Simulation summary

When Li2CaSiO4 [I-42m, no. 121] (at 7.5 GPa) is calculated with rigid-ion Morse (force field), the volume per atom is 9.8 Å³/atom. As measured, Li2CaSiO4 (I-42m) at ambient pressure has a volume of 10.33 Å³/atom (diffraction). When HfPbGe2 [P-4m2, no. 115] is calculated with PET-OMAD-S (machine-learned potential), the volume per atom is 29.8 Å³/atom.